Calculated properties

Q: What does r2SCAN meta-GGA give for Th3TlN in Pm-3m, cubic?
A: The atomic volume is 25.1 Å3/atom.

Q: What does r2SCAN meta-GGA give for TiRhPt2 in P4/mmm, tetragonal?
A: The atomic volume is 14.6 Å3/atom.

Task: estimate the r2SCAN+rVV10 result for Ba5SrC12O12N12 in P-1, triclinic.
Answer: atomic volume 13.2 Å3/atom

Q: What does r2SCAN meta-GGA give for Ca2Pd3 in Immm, orthorhombic?
A: The atomic volume is 20.9 Å3/atom.

Q: What does optB86b-vdW give for KTlCl2 in P4/mmm, tetragonal?
A: The atomic volume is 27.0 Å3/atom.

Task: estimate the r2SCAN+rVV10 result for ThAl in Cmcm, orthorhombic.
Answer: atomic volume 26.7 Å3/atom

Q: What does r2SCAN+rVV10 give for ICl (iodine monochloride) in Aem2, orthorhombic?
A: The atomic volume is 33.5 Å3/atom.
When ICl (P21/c) is measured, the volume is 35.72 Å³/atom (diffraction).

Task: estimate the r2SCAN meta-GGA result for NiCuSb2 in P-3m1, trigonal.
Answer: atomic volume 18.3 Å3/atom
Measurements on it find a volume of 18.26 Å³/atom (diffraction).

Task: estimate the r2SCAN meta-GGA result for NaLi4La3 in P4/mmm.
Answer: atomic volume 29.0 Å3/atom

Q: What does HSE06 hybrid DFT give for In2Ta4O11 in R-3c, rhombohedral?
A: The atomic volume is 12.6 Å3/atom.

Q: What does r2SCAN meta-GGA give for Tc2Os6IrC in P3m1?
A: The atomic volume is 13.2 Å3/atom.

Q: What does r2SCAN meta-GGA give for ScRh4Be6 in P-6m2, hexagonal?
A: The atomic volume is 11.7 Å3/atom.